Compound; Symmetry; Case; measured; Theory; Mean atomic volume [Å^3/atom]
rhombohedral sodium zinc chloride (NaZnCl3); R-3, no. 148; -; -; PBEsol; 22
BaAlP2O8; P-3m1; -; -; r2SCAN; 14
Cs3TeF; Pm-3m; -; -; PBEsol; 38
rhombohedral Lu2C3N6; R32, no. 155; -; volume = 15.16 Å³/atom (293 K, diffraction); r2SCAN; 15
tetragonal titanium germanide (Ti2Ge); P4/nmm, no. 129; -; -; HSE06; 16
orthorhombic NbMo2C2N; Amm2, no. 38; -; -; PBEsol; 10
rhombohedral gold yttrium telluride (AuYTe2); R3m, no. 160; -; -; vdW-DF-C09; 32
BaCaAuAs; F-43m; -; -; SCAN; 28
tetragonal ZnCdAt4; I-4, no. 82; (1+1) SL; -; rev-vdW-DF2; 43
2H-tin disulfide; P-3m1, no. 164; ε_biax = -1.5% in the (0001) plane; -; PET-MAD-S 1.6+D3(BJ) (machine-learned potential); 22
cubic PtAg3 intermetallic; Pm-3m, no. 221; -; -; EAM (force field); 16
TiSn2S3Se3; R3; -; -; r2SCAN+D3(BJ); 24
orthorhombic barium strontium calcium selenide (Ba2SrCaSe4); Cmmm, no. 65; -; -; PBEsol; 32
K2Mg2AsBi; P4mm; -; -; PET-OMat-S (machine-learned potential); 31
tetragonal RhPtAl2 intermetallic; I4/mmm, no. 139; -; -; mBEEF; 13
trigonal indium gallium phosphide (InGa3P4); P3m1, no. 156; ε_biax = -1.2% in the (10-10) plane; -; HSE06; 21